{"compound": "WMoTe4", "system": "two-dimensional (2D) nanosheet", "method": "GGA-PBE", "average in-plane Young's modulus of the sheet [N/m]": 82.93}
{"compound": "Sr2TiRuO6", "space_group": "P4/mmm, tetragonal", "system": "at 3 gigapascals", "method": "AM05", "DOS within ~0.2 eV of E_F [states/eV per atom]": 0.379, "spin polarisation in the vicinity of the Fermi level [%]": 8.02, "maximum local spin moment [μ_B]": 0.151}
{"compound": "half-Heusler MnPtSn", "space_group": "F-43m, cubic", "system": "(111) biaxial strain, ε = -2%", "method": "GGA-PBEsol", "lattice parameter a [angstrom]": 6.088, "ρ_calc [g/cm3]": 10.87, "mean nearest-neighbor separation [angstrom]": 2.625, "shortest bond length from Mn to its first coordination sphere [angstrom]": 2.621, "longest Mn bond length in the first coordination shell [angstrom]": 2.681, "out-of-plane strain ε_⊥ for the (111) orientation [%]": 2.440, "experiment": "unstrained MnPtSn (cubic half-Heusler, F-43m): a = 6.25 Å (300 K, powder XRD)"}
{"compound": "ZrPtP2Br2", "space_group": "Pm, monoclinic", "method": "SevenNet-l3i5+D3(BJ) (machine-learned potential)", "remark": "doubtful: it relaxed to a cell whose proportions differ from the given one's by over 8%; without LO-TO splitting", "highest-frequency Γ mode without LO–TO splitting [cm⁻¹]": 353}